Calculated properties

crystal, symmetry, system, functional, result, observed
KFeSe2O8, P321, -, PBE+U, lattice constant a 5.310 Å; lattice constant c 8.164 Å, -
chalcopyrite CuTlSe2, -, +1.5% biaxial strain in the (001) plane, DFT-PBEsol, lattice constant a 5.929 Å; lattice constant c 11.54 Å; density 6.972 g/cm³; mean distance to the nearest neighbour 2.476 Å; shortest distance from Tl to its first shell of neighbours 2.711 Å; longest distance from Tl to its first shell of neighbours 2.711 Å, "unstrained CuTlSe2 (chalcopyrite, I-42d): density = 7.11 g/cm³ (low-temperature form); unstrained CuTlSe2 (chalcopyrite, L.T., I-42d): a = 5.844, c = 11.65 Å (298 K)"
Ba2ZrTiO6, "P4/mmm, #123", +1% uniaxial strain along [110], DFT-PBEsol, lattice constant a 5.778 Å; lattice constant c 4.093 Å; density 6.194 g/cm³; mean distance to the nearest neighbour 2.181 Å; shortest distance from Ti to its first shell of neighbours 1.968 Å; longest distance from Ti to its first shell of neighbours 2.047 Å, -
YScTa2O8, "P2, #3", +2% uniaxial strain along [010], DFT-PBEsol, lattice constant a 4.914 Å; lattice constant b 5.758 Å; lattice constant c 5.168 Å; density 7.091 g/cm³; mean distance to the nearest neighbour 1.966 Å; shortest distance from Ta to its first shell of neighbours 1.893 Å, -
InSbSeTe2, "R3m, #160", -0.75% uniaxial strain along [1-100], PBE+D3(BJ), lattice constant a 4.164 Å; lattice constant c 28.71 Å; density 6.566 g/cm³; mean distance to the nearest neighbour 2.892 Å; shortest distance from In to its first shell of neighbours 2.743 Å; longest distance from In to its first shell of neighbours 3.073 Å, -
Pb2SeSO6, "Pm, #6", +2% biaxial strain in the (010) plane, DFT-PBEsol, lattice constant a 4.591 Å; lattice constant b 5.338 Å; lattice constant c 6.569 Å; density 6.684 g/cm³; mean distance to the nearest neighbour 1.811 Å; shortest distance from Pb to its first shell of neighbours 2.513 Å, -
Li3Ti8O16, P-4m2, -1.5% uniaxial strain along [001], DFT-PBEsol, lattice constant a 5.939 Å; lattice constant c 8.228 Å; density 3.775 g/cm³; mean distance to the nearest neighbour 1.962 Å; shortest distance from Ti to its first shell of neighbours 1.935 Å; longest distance from Ti to its first shell of neighbours 2.004 Å, -
Dy4RhNi6Sn6, "Im-3m, #229", -, DFT-PBE, lattice constant a 8.631 Å, -
PtNi3Si4, "Pm, #6", -2.4% biaxial strain in the (001) plane, DFT-PBEsol, lattice constant a 5.104 Å; lattice constant b 3.327 Å; lattice constant c 11.63 Å; density 8.131 g/cm³; mean distance to the nearest neighbour 2.292 Å; shortest distance from Ni to its first shell of neighbours 2.209 Å, -
Ag3In3Sb2, "Pmm2, #25", at 4 GPa, DFT-PBE, lattice constant a 4.417 Å; lattice constant b 6.064 Å; lattice constant c 6.768 Å; density 8.349 g/cm³; mean distance to the nearest neighbour 2.923 Å; mean distance from the Sb site to its 10 nearest neighbours 3.201 Å, -
Ga5As2Sb3, "R3m, #160", -2% biaxial strain in the (0001) plane, DFT-PBEsol, lattice constant a 4.119 Å; lattice constant c 51.88 Å; density 5.644 g/cm³; mean distance to the nearest neighbour 2.519 Å; shortest distance from Sb to its first shell of neighbours 2.575 Å; longest distance from Sb to its first shell of neighbours 2.651 Å, -
Hf2SnSiO8, P-1, +0.5% biaxial strain in the (010) plane, DFT-PBEsol, lattice constant a 4.715 Å; lattice constant b 5.497 Å; lattice constant c 5.569 Å; density 7.842 g/cm³; mean distance to the nearest neighbour 1.911 Å; shortest distance from O to its first shell of neighbours 1.811 Å, -
Tl2FeO2, "Ibam, #72", -, PBE+U, lattice constant a 7.344 Å; lattice constant b 10.03 Å; lattice constant c 5.959 Å, -
Ba3V2O7, "I4/mmm, #139", -, PBE+U, lattice constant a 4.072 Å; lattice constant c 20.93 Å, -
ZnC2S4, "P2_1/c, #14", -, r2SCAN+D3(BJ), lattice constant a 6.288 Å; lattice constant b 6.100 Å; lattice constant c 7.579 Å; density 2.802 g/cm³; mean distance to the nearest neighbour 1.723 Å; β of the conventional cell 117.5 °, -
Sc3CoC4, Immm, +4.5% biaxial strain in the (001) plane, DFT-PBEsol, lattice constant a 3.560 Å; lattice constant b 4.484 Å; lattice constant c 11.55 Å; density 4.356 g/cm³; mean distance to the nearest neighbour 1.874 Å; shortest distance from Co to its first shell of neighbours 2.067 Å, "Sc3CoC4 (orthorhombic high-temperature phase, Immm): a = 3.397, b = 4.374, c = 11.997 Å (300 K, synchrotron powder XRD, on the paper's own axes)"
GeSnSi4N8, P1, -1.2% uniaxial strain along [100], DFT-PBEsol, lattice constant a 5.705 Å; lattice constant b 5.806 Å; lattice constant c 5.816 Å; density 4.632 g/cm³; mean distance to the nearest neighbour 1.758 Å; shortest distance from Si to its first shell of neighbours 1.697 Å, -
Co2Ag, "I4/mmm, #139", -, DFT-PBEsol, lattice constant a 2.670 Å; lattice constant c 10.59 Å; density 9.932 g/cm³; mean distance to the nearest neighbour 2.443 Å; shortest distance from Co to its first shell of neighbours 2.330 Å; longest distance from Co to its first shell of neighbours 2.330 Å, -
IrNi2GeSi2, "Pmm2, #25", at 4 GPa, DFT-PBEsol, lattice constant a 2.944 Å; lattice constant b 3.449 Å; lattice constant c 14.54 Å; density 9.862 g/cm³; mean distance to the nearest neighbour 2.322 Å; mean distance from the Ir site to its 10 nearest neighbours 2.611 Å, -
Li2BaTa2O7, I4/mmm, +0.75% uniaxial strain along [110], DFT-r2SCAN, lattice constant a 4.003 Å; lattice constant c 18.05 Å; density 7.175 g/cm³; mean distance to the nearest neighbour 2.048 Å; shortest distance from Ta to its first shell of neighbours 1.862 Å; longest distance from Ta to its first shell of neighbours 2.155 Å, -
InGaTe2, "I4/mcm, #140", +2.4% biaxial strain in the (001) plane, DFT-PBEsol, lattice constant a 8.463 Å; lattice constant c 6.597 Å; density 6.182 g/cm³; mean distance to the nearest neighbour 2.818 Å; shortest distance from Te to its first shell of neighbours 2.658 Å; longest distance from Te to its first shell of neighbours 2.658 Å, -
SnSi5, P31m, -, DFT-PBE, lattice constant a 6.903 Å; lattice constant c 6.595 Å; density 3.162 g/cm³; mean distance to the nearest neighbour 2.402 Å, -
Nb4CoP, "P4/mcc, #124", -, DFT-PBE, lattice constant a 6.130 Å; lattice constant c 5.011 Å; density 8.140 g/cm³; mean distance to the nearest neighbour 2.565 Å, "a = 6.118, c = 4.996 Å (Nb4CoSi type, X-ray diffraction), density = 8.2 g/cm³ (Nb4CoSi type, X-ray density, X-ray diffraction)"
MnFe2Co4Ni5, "Pmmm, #47", at 4 GPa, DFT-PBEsol, lattice constant a 3.469 Å; lattice constant b 3.476 Å; lattice constant c 10.31 Å; density 9.294 g/cm³; mean distance to the nearest neighbour 2.436 Å; shortest distance from Ni to its first shell of neighbours 2.433 Å, -